Simulation summary

BiFeO3 in Pm-3m by r²SCAN => density of states N(E) averaged over approximately EF ± 0.2 eV 0.402 states/eV per atom, spin polarization around the Fermi energy -43.15 %, largest single-site spin moment (m_max) 3.366 Bohr magnetons [lab value: BiFeO3 (R3c): ordered moment 3.8 μB (for Fe, approximate)]
CdHgSeTe in P3m1 by Stillinger-Weber (force field) => volume 31 Å^3/atom
CdHgS2 in P-4m2, no. 115 by GGA-PBE => lowest zone-centre optic mode frequency (negative when imaginary) 35.95 cm^-1
Ba4AlSn3 in Pmm2, no. 25, (001)-plane biaxial strain: +3.6% by GGA-PBE => volume 42 Å^3/atom
Li3AgCr2F12 in P-3, no. 147 by PBE+U => ΔEf -2.7 eV/atom
cubic PbTiO3 in Pm-3m, no. 221 by GGA-PBE => calculated band gap 1.6 eV
GeHfCSn in R3m, no. 160 by PET-OMAD-S (machine-learned potential) => elastic stiffness c44 32.85 GPa
KHfPBr2 in P-6m2, no. 187 by GGA-PBEsol => shear modulus (VRH average) 7.44 GPa, isotropic Young's modulus in the Voigt–Reuss–Hill (VRH) scheme 21.05 GPa, elastic stiffness c11 59.60 GPa, elastic stiffness c12 58.64 GPa, elastic stiffness c13 16.98 GPa
Mg4CdNiO6 in P2/m, no. 10 by mBJ => calculated band gap 4.6 eV
Li2NbBiO6 in R3, no. 146 by MACE-MPA-0 (machine-learned potential) => elastic stiffness c44 17.88 GPa, Poisson's ratio from the Hill-averaged bulk and shear moduli 0.328, aggregate compressional wave velocity VP 4.554 km s⁻¹, aggregate shear-wave velocity VS 2.307 km s⁻¹, Debye temperature ΘD from the average sound velocity 332.2 K
MgSc2C2 in P-6m2, no. 187, (0001)-plane biaxial strain: +0.5% by AM05 => E_strained − E_unstrained 0.522 meV atom⁻¹, average in-plane stress (tensile positive) 1.204 GPa
GaAlN2 in P3m1, no. 156 by GGA-PBEsol => ΔEf -1.1 eV/atom
ThGa2 in P6/mmm, no. 191 by r²SCAN (remark: without LO-TO splitting) => ω_max(Γ) 265 cm^-1
NiBrI in R3m, no. 160, (0001)-plane biaxial strain: +1% by rev-vdW-DF2 => largest single-site spin moment (m_max) 1.236 Bohr magnetons, E_strained − E_unstrained 1.371 meV atom⁻¹, average in-plane stress (tensile positive) 0.928 GPa
MgCdSSe in R3m, no. 160, ε_[0001] = -1.2%, uniaxial by GGA-PBEsol => unit cell dimension a 4.179 Å, unit cell dimension c 20.03 Å, ρ 4.074 g/cm3, mean NN distance 2.488 Å, d_min(S–first shell) 2.431 Å, maximum first-shell bond length around sulfur 2.540 Å
MnFe2Ni3P2 in C2, no. 5 by GGA-PBE => unit cell dimension a 12.71 Å, cell length b 4.413 Å, unit cell dimension c 9.000 Å, angle between the a and c axes of the conventional cell 134.9 °
FeB3N4 in P-6m2, no. 187 by PBE+D3(BJ) => volume 10 Å^3/atom
WSSe, sheet by DFT-LDA (remark: doubtful) => ionization potential 6.0 eV
bcc Fe in Im-3m by GGA-PBEsol => elastic stiffness c12 173.4 GPa, elastic stiffness c44 122.5 GPa, largest single-site spin moment (m_max) 2.225 Bohr magnetons, Poisson's ratio from the Hill-averaged bulk and shear moduli 0.304, aggregate compressional wave velocity VP 6.473 km s⁻¹, aggregate shear-wave velocity VS 3.432 km s⁻¹ [lab value: C12 135 GPa (bcc), C44 116 GPa (α (ferrite), single crystal), ordered moment 2.2 μB (for Fe, polarized neutron diffraction), Poisson's ratio 0.29 (Armco iron), longitudinal speed of sound 5.94 km/s (polycrystal), transverse speed of sound 3.23 km/s (293 K, isotropic solid)]
Mn2CuAuIn8 in P422 by GGA-PBE => unit cell dimension a 6.773 Å, unit cell dimension c 5.592 Å, ρ 8.344 g/cm3, mean NN distance 2.823 Å, d_min(Mn–first shell) 2.796 Å, maximum first-shell bond length around manganese 2.922 Å
InGa2PBi2 in I-4m2, no. 119, (001)-plane biaxial strain: +3% by GGA-PBEsol => unit cell dimension a 4.450 Å, unit cell dimension c 18.17 Å, ρ 6.492 g/cm3, mean NN distance 2.643 Å, d_min(P–first shell) 2.518 Å, maximum first-shell bond length around phosphorus 2.518 Å
IrNiGeSi in Pmc21, no. 26, ε_[001] = +3.6%, uniaxial by DFT-LDA (remark: doubtful) => E_strained − E_unstrained 9.685 meV atom⁻¹
HgZnS2 in P3m1, no. 156 by GGA-PBEsol => electron effective mass m* 0.07 m₀
NbP in I41md, no. 109, +3% biaxial strain in (110), no Poisson relaxation by SevenNet-0 (machine-learned potential) (remark: without LO-TO splitting) => ω_max(Γ) 279 cm^-1 [lab value: unstrained NbP (I41md): highest zone-centre phonon 391 cm⁻¹ (single crystal, Raman at room temperature)]
BeGeCTe in I212121, no. 24, (010)-plane biaxial strain: +3% by PET-MAD-S 1.6 (machine-learned potential) => E_strained − E_unstrained 12.72 meV atom⁻¹, average in-plane stress (tensile positive) 3.861 GPa
Ru4Pt in P-3m1 by GGA-PBE => ΔEf 0.0 eV/atom
Cd4TeSe2S in P-42m, no. 111 by HSE => calculated min. direct gap 1.158 eV
HfSn2 in P6222, no. 180, (0001)-plane biaxial strain: +2.4% by GGA-PBE => volume 24 Å^3/atom
MgMnBr4, ultrathin sheet by GGA-PBEsol => mean NN distance 2.659 Å, z_max − z_min of the atomic positions 3.008 Å, unit cell dimension a 3.805 Å, cell length b 6.587 Å, average distance from the Mn site to its 6 nearest neighbors 2.658 Å
RbScH4 in I-4m2, no. 119 by GGA-PBEsol => ρ 2.382 g/cm3, mean NN distance 2.057 Å, unit cell dimension a 7.885 Å, unit cell dimension c 3.015 Å, average distance from the Sc site to its 4 nearest neighbors 1.942 Å
Ge3Si7 in Cm, no. 8, (100)-plane biaxial strain: -1% by GGA-PBE => unit cell dimension a 13.03 Å, cell length b 3.889 Å, unit cell dimension c 9.526 Å, ρ 3.260 g/cm3, mean NN distance 2.375 Å, d_min(Ge–first shell) 2.402 Å
NaAgClBr in R3m, no. 160, +3% biaxial strain in (0001), no Poisson relaxation by GGA-PBE => static k value 16